Computed values

SnSe in F-43m by rev-vdW-DF2 → volume per atom 38.1 Å^3/atom; vs observed: SnSe (Fm-3m): volume 27.27 Å³/atom (diffraction)